Computed values

BEEF-vdW predicts that SnSb$_4$Se$_7$ (P$\bar{3}$m1) has a bulk elastic modulus of 16 GPa.
r2SCAN meta-GGA predicts that MgLuAg2 (P4/mmm) has a bulk elastic modulus of 72 GPa.
DFT (PBEsol) gives Fe$_3$Mn$_8$Nb (P3m1) (remark: doubtful) a bulk elastic modulus of 225 GPa.
DFT (PBEsol) gives FeGe2 (C2/m) a bulk elastic modulus of 144 GPa.
PET-OMat-S (machine-learned potential) gives FeAl$_2$Mg$_2$S$_6$ (C2/m) a bulk elastic modulus of 76 GPa.
r2SCAN meta-GGA predicts that Ni$_3$Hf$_4$ (P6/mmm) (on the lattice of Ta4Ni3) has a bulk elastic modulus of 229 GPa.
EAM (force field) gives Fe2Pd3Pt2Ni (Amm2) a bulk elastic modulus of 190 GPa.
BEEF-vdW predicts that ZnLaPS (R$\bar{3}$m) has a bulk elastic modulus of 57 GPa.
rev-vdW-DF2 predicts that SeO$_2$ (P1) has a bulk elastic modulus of 21 GPa.
PET-OMat-S (machine-learned potential) predicts that AgCoLa$_2$ (R$\bar{3}$m) has a bulk elastic modulus of 41 GPa.
DFT (PBEsol) gives Ir7In (Fm-3m) a bulk elastic modulus of 337 GPa.
PET-OMat-S (machine-learned potential) gives Hf3VO8 (R-3m) a bulk elastic modulus of 245 GPa.
r²SCAN+D3(BJ) predicts that YBr$_3$ (R$\bar{3}$) has a bulk elastic modulus of 12 GPa.
PET-OMat-S (machine-learned potential) predicts that Ru3PtPdNi7 (Fmmm) has a bulk elastic modulus of 209 GPa.
r2SCAN meta-GGA predicts that Ta2V3Rh (R-3m) has a bulk elastic modulus of 230 GPa.
MACE-MPA-0 (machine-learned potential) predicts that Bi$_3$Ni$_2$MnS$_6$ (C2/m) has a bulk elastic modulus of 72 GPa.
PET-OMat-S (machine-learned potential) gives Cu$_3$IrY$_2$ (R$\bar{3}$m) a bulk elastic modulus of 110 GPa.
r²SCAN+rVV10 gives PtZrHfS$_6$ (Cm) a bulk elastic modulus of 37 GPa.
EAM (force field) predicts that Pd$_3$Fe (I4/mmm) has a bulk elastic modulus of 198 GPa. Experimentally, Pd3Fe (atomically ordered cubic (Cu3Au type), Pm-3m) has a bulk modulus of 188 GPa (single crystal, high-pressure single-crystal neutron diffraction).
PET-OMat-S (machine-learned potential) gives Cu$_8$Ag (R$\bar{3}$) a bulk elastic modulus of 133 GPa.
PET-MAD-S 1.6 (machine-learned potential) gives Cs2RbAsF6 (Fm-3m) a bulk elastic modulus of 34 GPa.
PET-OMat-S (machine-learned potential) predicts that Co$_4$FeTa (F$\bar{4}$3m) has a bulk elastic modulus of 184 GPa.
DFT (PBEsol) gives HfAc$_2$N$_2$S$_2$ (I4/mmm) a bulk elastic modulus of 117 GPa.
DFT (PBEsol) predicts that NiCoTi$_2$Ge$_2$ (Pmc2$_1$) has a bulk elastic modulus of 179 GPa.
r2SCAN meta-GGA gives BeGePSb (Cc) a bulk elastic modulus of 72 GPa.
PET-OMat-S (machine-learned potential) gives Mo$_2$Nb$_4$Si$_3$Ge (Imma) a bulk elastic modulus of 195 GPa.
MACE-MPA-0 (machine-learned potential) gives Cu$_5$Pd$_4$ (Immm) a bulk elastic modulus of 144 GPa.
SevenNet-0 (machine-learned potential) gives GaInPSb (P3m1) a bulk elastic modulus of 46 GPa.
PET-OMat-S (machine-learned potential) predicts that Al$_2$PdNi$_5$ (I4/mmm) has a bulk elastic modulus of 179 GPa.
DFT (PBEsol) predicts that AgPtO$_2$ (P2/m) has a bulk elastic modulus of 143 GPa.
MACE-MPA-0 (machine-learned potential) predicts that Ta3Ir4Ag (P4/mmm) has a bulk elastic modulus of 207 GPa.
HSE06 hybrid DFT gives FrKNaP (P-3m1) a bulk elastic modulus of 6 GPa.